DFT results

| Crystal | Space group | measured | Method | V/N [Å3/atom] |
|---|---|---|---|---|
| monoclinic TiSeS | P2/m | - | r²SCAN+rVV10 | 20.7 |
| tetragonal FeRu | P4/mmm | - | DFT-r2SCAN | 13.0 |
| rhombohedral NaLi2CrF6 | R3 | - | r²SCAN+U | 10.8 |
| CaSn2S3 | P21/m | - | DFT-r2SCAN | 25.1 |
| tetragonal NiPt5P | P4/mmm | - | DFT-r2SCAN | 14.8 |
| tetragonal Hf5AlSn2 | I4/mcm | - | DFT-r2SCAN | 21.0 |
| rhombohedral KZn4AsP2 | R-3m | - | DFT-r2SCAN | 20.6 |
| monoclinic Rb2Cu2CdCl6 | C2/m | - | r²SCAN+rVV10 | 26.0 |
| tetragonal Ba5ZnI4 | I4/m | - | r²SCAN+rVV10 | 42.0 |
| tetragonal Y4ScMg | P4/mmm | - | DFT-r2SCAN | 30.4 |
| triclinic Sr8MgMn6O20 | P1 | - | r²SCAN+U | 12.9 |
| La6Rh3C | P21/c | - | DFT-r2SCAN | 26.9 |
| orthorhombic Ti5FeIr6 | Immm | - | DFT-r2SCAN | 14.6 |
| monoclinic BaMnGe2S6 | C2/c | - | DFT-r2SCAN | 23.6 |
| Li2TlPdBr6 | P-1 | - | r²SCAN+rVV10 | 28.4 |
| trigonal CaRuVO6 | P-31c | - | DFT-r2SCAN | 12.2 |
| orthorhombic Sc5As2P2 | Cmce | - | DFT-r2SCAN | 18.9 |
| orthorhombic Hf2Ga3Al | Cmmm | - | DFT-r2SCAN | 17.2 |
| tetragonal BaSr5Zn4 | P4/mmm | - | DFT-r2SCAN | 34.9 |
| La2CoRh3As4 | P-4m2 | - | DFT-r2SCAN | 18.4 |
| tetragonal SrZnIn3 | I4mm | - | DFT-r2SCAN | 25.9 |
| orthorhombic AgPSe2 | P212121 | - | r²SCAN+rVV10 | 25.5 |
| NbIrAuZn | P4mm | - | DFT-r2SCAN | 15.6 |
| hexagonal TmPtSn | P-62m | - | DFT-r2SCAN | 21.0 |
| LiSrMgSn2 | I-4m2 | - | DFT-r2SCAN | 27.0 |
| cubic HfNbMo4 | F-43m | - | DFT-r2SCAN | 17.5 |
| orthorhombic CaIrIn2 | Pnma | - | DFT-r2SCAN | 22.4 |
| tetragonal LaY5Au4 | P4/mmm | - | DFT-r2SCAN | 25.7 |
| orthorhombic Sr3Ag4Zn4 | Immm | - | DFT-r2SCAN | 24.1 |
| triclinic Ag10Si4O13 | P-1 | volume 13.58 Å³/atom (diffraction) | DFT-r2SCAN | 13.6 |
| orthorhombic LaCu2Zn5 | Immm | - | DFT-r2SCAN | 16.8 |
| rhombohedral Sr3CaMg8 | R3m | - | DFT-r2SCAN | 30.7 |